Computed values

Compound	Space group	Method	Result	measured
KCoO<sub>2</sub>	No. 129	r2SCAN+U+rVV10	max. atomic moment 2.68 Bohr magnetons; magnetic polarization J 0.00 T	-
Cs<sub>2</sub>FeVO<sub>5</sub>	No. 46	r2SCAN+U	net magnetic moment μ 0.00 μ_B/atom	-
AcGeO2N	P21	HSE06 hybrid DFT	V/N 15.9 Å^3/atom	-
LiHf<sub>2</sub>AsS<sub>3</sub>	No. 11	r2SCAN meta-GGA	formation energy -1.54 eV atom⁻¹	-
Ti<sub>2</sub>FeRu	No. 225	r2SCAN meta-GGA	V/N 13.6 Å^3/atom	-
HfGeTe<sub>3</sub>	No. 12	r2SCAN+rVV10	formation energy -0.50 eV atom⁻¹	-
Hf3Rh4Sn4	P-43m	r2SCAN meta-GGA	V/N 22.3 Å^3/atom	-
AgInF<sub>4</sub>	No. 88	r2SCAN meta-GGA	net magnetic moment μ 0.00 μ_B/atom	-
cubic distrontium silicide	No. 225	r2SCAN+rVV10	V/N 36.6 Å^3/atom	Sr2Si (Pnma): volume 33.35 Å³/atom (diffraction)
CrMnSi	No. 156	DFT (PBEsol)	V/N 10.8 Å^3/atom	-
hexagonal gallium monosulfide	-	r2SCAN+rVV10	K<sub>0</sub> 36 GPa	bulk modulus 37 GPa
KLiS	No. 129	HSEsol	V/N 20.9 Å^3/atom	-